Simulation summary

Rb2C3O3N3H in #63
functional: HSE06
calculated band-gap energy: 6.02 eV
experiment: optical gap = 4.96 eV (UV absorption cut-off edge)

Mn4Co11Ga5 in #166
functional: r2SCAN
normalized volume derivative of the magnetic moment, (V/M)(dM/dV): 0.88
bulk modulus (K): 182 GPa

RbSc2InS4 in #187
functional: r2SCAN
heat of formation: -1.75 eV per atom

SrRh2Zn in #166
functional: r2SCAN
average interband contribution to Im(ε) in the 800–2500 nm range: 37

Sr2AuSi in #11
functional: r2SCAN
elastic stiffness constant C11: 65.9 GPa
elastic stiffness constant C12: 22.3 GPa
elastic stiffness constant C13: 29.1 GPa
elastic stiffness constant C22: 99.9 GPa
elastic stiffness constant C23: 24.8 GPa
elastic stiffness constant C33: 64.3 GPa

Nb2V2CoNi in Amm2
functional: r2SCAN
DOS at the Fermi level: 0.93 per eV per atom

ordered BaZr0.75Ti0.25O3 in #123
functional: HSE06
calculated SOC-corrected band gap: 3.32 eV

Rb3Ca4F12 in #204
functional: r2SCAN
Curie point Tc: 30 K
TMF: 44 K
Weiss temperature: 44 K
magnon band width: 474 meV